{"compound": "AlTaO4", "space_group": "C2/m, no. 12", "system": "-2.4% isotropic strain within the (001) plane", "method": "GGA-PBE", "hole effective mass m_h* harmonically averaged over directions [m_0]": 2.554, "strain energy per atom [meV atom⁻¹]": 17.08, "mean in-plane stress σ_∥ (positive = tensile) [GPa]": -9.858}
{"compound": "Cd4SSe3", "space_group": "P3m1", "method": "PET-MAD-S 1.6 (machine-learned potential)", "cell volume per atom [Å3/atom]": 28}
{"compound": "HfZr5N6", "space_group": "P-6m2, no. 187", "method": "SCAN", "density of states within about 0.4 eV of the Fermi energy [states/eV per atom]": 0.257}
{"compound": "rutile-type TaO2", "method": "CHGNet 0.3.0 (machine-learned potential)", "cell volume per atom [Å3/atom]": 12, "experimental value": "TaO2 (I41/a): volume 11.31 Å³/atom (diffraction)"}
{"compound": "Cd2SeTe", "space_group": "R3m", "method": "LDA", "cell volume per atom [Å3/atom]": 30}
{"compound": "MgZn6O7", "space_group": "C2/m, no. 12", "method": "MACE-MPA-0 (machine-learned potential)", "cell volume per atom [Å3/atom]": 10}
{"compound": "AlB3N2As2", "space_group": "Pmm2, no. 25", "system": "P = 4 GPa", "method": "rev-vdW-DF2", "theoretical min. direct gap [eV]": 0.635}
{"compound": "CdVN2", "space_group": "R-3m, no. 166", "system": "with the lattice vectors of MnVN2", "method": "r²SCAN", "average v_F [10⁵ m/s]": 1.943, "largest local magnetic moment (spin contribution) [μ_B]": 0.991}
{"compound": "HfTiNb2O8", "space_group": "C222, no. 21", "method": "r²SCAN", "remark": "doubtful: it includes the strain energy of another functional's geometry", "E_form [eV/atom]": -3.1}
{"compound": "L12 Fe3Pt", "space_group": "Pm-3m, no. 221", "method": "revPBE", "density of states within about 0.2 eV of the Fermi energy [states/eV per atom]": 1.123, "average v_F [10⁵ m/s]": 3.036, "spin polarization near the Fermi level [%]": -69.01, "second-order elastic constant C11 [GPa]": 166.0, "second-order elastic constant C12 [GPa]": 166.2, "second-order elastic constant C44 [GPa]": 45.22}
{"compound": "Cr6BSnSi", "space_group": "P-6, no. 174", "method": "PET-OMat-S (machine-learned potential)", "remark": "without LO-TO splitting", "maximum zone-center phonon frequency (no LO-TO splitting) [1/cm]": 655}
{"compound": "MnNbSi2", "space_group": "P2_1, no. 4", "system": "under uniaxial strain of +1.6% in the [010] direction", "method": "GGA-PBE", "theoretical electronic band gap [eV]": 0.0}
{"compound": "SnSi5C6", "space_group": "C2, no. 5", "system": "P = 15 GPa", "method": "GGA-PBEsol", "hole effective mass m_h* harmonically averaged over directions [m_0]": 0.546}
{"compound": "Ga2B2N3As", "space_group": "Pmm2, no. 25", "method": "rVV10", "hole effective mass m_h* harmonically averaged over directions [m_0]": 1.511}
{"compound": "Li3Bi", "space_group": "P6_3/mmc, no. 194", "system": "under uniaxial strain of +1.6% in the [11-20] direction", "method": "vdW-DF-C09", "lowest ω_opt(Γ) (< 0 if imaginary) [1/cm]": 35.31}
{"compound": "YCu2Er", "space_group": "Fm-3m, no. 225", "method": "r²SCAN", "Debye temperature from elastic constants [K]": 266.1}
{"compound": "Fe", "space_group": "I4/mmm, no. 139", "system": "(100)-plane biaxial strain: -3%, cell clamped out of plane", "method": "GGA-PBE", "magnetic moment [Bohr magnetons per atom]": 0.0, "experimental value": "Fe (bct, I4/mmm): saturation moment per atom 2.2 μB (40 K, 0.8 nm film on MgO(001), Au capped, polarised neutron reflection)"}
{"compound": "Mg2TlAl", "space_group": "F-43m, no. 216", "method": "PBEsol+D3", "density of states within about 0.2 eV of the Fermi energy [states/eV per atom]": 0.425}
{"compound": "2H-SnS2", "system": "under uniaxial strain of -0.5% in the [1-100] direction", "method": "PBE+D3(BJ)", "strain energy per atom [meV atom⁻¹]": 0.211, "longitudinal stress in uniaxial tension (+) or compression (−) [GPa]": -0.570}
{"compound": "ottemannite Sn2S3", "space_group": "Pnma, no. 62", "system": "applied [010]–[001] shear of +0.75%", "method": "GGA-PBE", "hole effective mass m_h* harmonically averaged over directions [m_0]": 0.705}
{"compound": "LiAl3", "space_group": "P6_3/mmc, no. 194", "method": "revPBE", "cell volume per atom [Å3/atom]": 17}
{"compound": "Mg2SiO4", "space_group": "P63mc", "method": "RPBE", "remark": "doubtful: it includes the strain energy of another functional's geometry", "E − E(I4/mmm) [meV atom⁻¹]": 33.63}
{"compound": "beta-Sn3N4", "space_group": "P6_3/m, no. 176", "system": "input structure in space group P63/m", "method": "GGA-PBEsol", "unit-cell parameter a [Å]": 8.832, "c-axis length [Å]": 3.436, "ρ_calc [g/cm³]": 5.897, "average nearest-neighbor distance ⟨d_NN⟩ [Å]": 2.030, "shortest interatomic distance involving Sn [Å]": 2.025, "experimental value": "Sn3N4 (γ, spinel, Fd-3m): density 7.42 g/cm³"}
{"compound": "PbGe7", "space_group": "Pmm2, no. 25", "method": "GFN1-xTB (tight binding)", "cell volume per atom [Å3/atom]": 26}